r2SCAN gives Rb5LiSbAs (space group R3m) a formation energy of -0.51 eV/atom. PBEsol gives FeCo4Ni8 (space group C2/m) a formation energy of -0.01 eV/atom. MACE-MPA-0 (machine-learned potential) predicts that AgCu2MnSe4 (space group Ama2) has a formation energy of -0.22 eV/atom. MS1 predicts that MoP2 (molybdenum diphosphide) (space group Cmc21) has a formation energy of -0.47 eV/atom. HSE06 gives KAlTe2 (space group Immm) a formation energy of -0.88 eV/atom. PET-OMAD-S (machine-learned potential) predicts that Ca3Y (space group P4/nmm) has a formation energy of 0.03 eV/atom. BEEF-vdW gives Pd3Ge (space group Pmmn) (remark: doubtful: it includes the strain energy of another functional's geometry) a formation energy of -0.29 eV/atom. PBEsol gives TaOF2 (space group P4/mmm) a formation energy of -2.77 eV/atom. SevenNet-l3i5 (machine-learned potential) gives MnCo2Ge (space group Fm-3m) a formation energy of -0.28 eV/atom. In experiments on it, the formation enthalpy is -126.4 kJ/mol (powder, 298 K, high-temperature direct synthesis calorimetry). PBEsol gives TaRuAl (space group Amm2) a formation energy of -0.33 eV/atom. PBEsol gives TiCo5 (space group F-43m) (remark: doubtful) a formation energy of -0.12 eV/atom. r2SCAN+SOC predicts that Ti2Se (space group P63/mmc) has a formation energy of -0.82 eV/atom. PBEsol gives Pt2Cu (space group Fd-3m) a formation energy of 0.28 eV/atom. LDA predicts that La6MoO12 (space group R-3) (remark: doubtful: it includes the strain energy of another functional's geometry) has a formation energy of -3.42 eV/atom. SevenNet-l3i5 (machine-learned potential) gives RbKHgSb (space group P-6m2) a formation energy of -0.37 eV/atom. MACE-MPA-0 (machine-learned potential) predicts that Co3RhAl4 (space group Im-3m) has a formation energy of -0.71 eV/atom. WC gives Y2BiC2 (space group I4/mmm) a formation energy of 0.22 eV/atom. PET-MAD-S 1.6 (machine-learned potential) predicts that SiC (silicon carbide) (space group P63/mmc) (remark: doubtful: it includes the strain energy of another functional's geometry) has a formation energy of 0.19 eV/atom. When SiC (β, cubic, F-43m) is measured, the formation enthalpy is -65.3 kJ/mol (298 K). MACE-MPA-0 (machine-learned potential) gives ScSbIn2O6 (space group R3) a formation energy of -2.05 eV/atom. rev-vdW-DF2 gives Cu2Sb2O2SSe (space group P4mm) a formation energy of -0.73 eV/atom. HSE06 predicts that CaTiCl6 (space group R-3m) has a formation energy of -1.99 eV/atom. r2SCAN gives TiAu4 (space group I4/m) a formation energy of -0.31 eV/atom. LAK predicts that W2MoO6 (space group P-31m) (remark: doubtful: it includes the strain energy of another functional's geometry) has a formation energy of -2.00 eV/atom. PBEsol predicts that Ba2AlGaSn2H2 (space group P3m1) has a formation energy of -0.56 eV/atom.